{"compound": "zinc-blende GaP", "space_group": "F-43m", "system": "(110) surface, 3.8 Å film", "method": "DFT (LDA)", "IP [eV]": 5.72, "expt.": "ionisation energy 6.01 eV ((110) face)"}
{"compound": "Ca₄O₅Zn(110) surface", "space_group": "#87", "system": "d_slab = 5.3 Å", "method": "DFT-PBE", "IP [eV]": 3.20}
{"compound": "ordered InP₀.₄As₀.₄Sb₀.₂(100) surface", "space_group": "#119", "system": "d_slab = 4.3 Å", "method": "DFT-PBE", "IP [eV]": 4.74}
{"compound": "In3GaSe4", "space_group": "Cm", "system": "sheet, 2 layers", "method": "PBE+D3(BJ)", "remark": "doubtful", "IP [eV]": 5.51}
{"compound": "ordered Rb₀.₅Li₀.₅F(001) surface", "space_group": "#15", "system": "d_slab = 7.7 Å", "method": "DFT-PBEsol", "IP [eV]": 6.07}
{"compound": "GaVC2", "space_group": "P63mc", "system": "(11-20) surface, 6.6 Å film", "method": "DFT-PBEsol", "IP [eV]": 4.34}
{"compound": "ordered Mg₀.₅Zn₀.₅O(010) surface", "space_group": "#12", "system": "d_slab = 6.0 Å", "method": "r2SCAN+D3(BJ)", "IP [eV]": 5.05}
{"compound": "ordered Ga₀.₆Al₀.₄Sb(100) surface", "space_group": "#44", "system": "d_slab = 4.3 Å", "method": "DFT-r2SCAN", "IP [eV]": 5.16}
{"compound": "Al₂Ga₃N₆Sc(101̄0) surface", "space_group": "#157", "system": "d_slab = 14.5 Å", "method": "HSEsol", "IP [eV]": 6.80}
{"compound": "bronze-phase titania(100) surface", "system": "d_slab = 5.9 Å", "method": "DFT-PBEsol", "IP [eV]": 7.89, "expt.": "TiO2 (phase not stated): ionisation energy 7.3 eV"}
{"compound": "B₂CS", "system": "two-dimensional (2D) nanosheet", "method": "DFT (LDA)", "remark": "doubtful", "IP [eV]": 5.14}
{"compound": "AlInO₃(112̄0) surface", "space_group": "#160", "system": "d_slab = 6.5 Å", "method": "HSE06@PBE", "IP [eV]": 7.81}
{"compound": "Sc2TiSiO7", "space_group": "Cm", "system": "(010) surface, 13.0 Å film", "method": "DFT-r2SCAN", "IP [eV]": 6.49}
{"compound": "ZrTiO4", "space_group": "Pmn21", "system": "(100) surface, 3.9 Å film", "method": "DFT-r2SCAN", "IP [eV]": 7.92}
{"compound": "lithium hexafluoroplatinate(IV) (Li₂PtF₆)", "space_group": "#136", "system": "(001) surface, d_slab = 18.3 Å", "method": "rSCAN", "IP [eV]": 7.53}
{"compound": "BiSb₅Te₉", "space_group": "#8", "system": "two-dimensional (2D) nanosheet, 1 layer thick", "method": "PBEsol+D3(BJ)", "IP [eV]": 5.04}
{"compound": "GaAlO3", "space_group": "R-3", "system": "(11-20) surface, 9.8 Å film", "method": "MS2", "IP [eV]": 7.23}
{"compound": "GeO2", "system": "(001) film, about 7 Å thick", "method": "DFT-PBE", "IP [eV]": 7.00}
{"compound": "AlAs₃Ga₂(100) surface", "space_group": "#119", "system": "d_slab = 6.1 Å", "method": "HSEsol", "IP [eV]": 5.62}
{"compound": "ordered Cd₀.₅Zn₀.₅F₂(010) surface", "space_group": "#65", "system": "d_slab = 14.0 Å", "method": "DFT-r2SCAN", "IP [eV]": 8.39}
{"compound": "GeSi4C", "space_group": "P3m1", "system": "(11-20) surface, 3.6 Å film", "method": "DFT-PBEsol", "IP [eV]": 4.98}
{"compound": "CsNaCl2", "space_group": "R-3m", "system": "(11-20) surface, 8.9 Å film", "method": "DFT-PBE", "IP [eV]": 5.86}
{"compound": "ordered SnS₁.₅Se₀.₅", "space_group": "#6", "system": "two-dimensional (2D) nanosheet, 1 layer thick", "method": "PBE+D3(BJ)", "remark": "doubtful", "IP [eV]": 6.22}
{"compound": "ordered In₀.₅Ga₀.₅S", "space_group": "#164", "system": "two-dimensional (2D) nanosheet, 3 monolayers", "method": "PBEsol+D3", "remark": "doubtful", "IP [eV]": 5.56}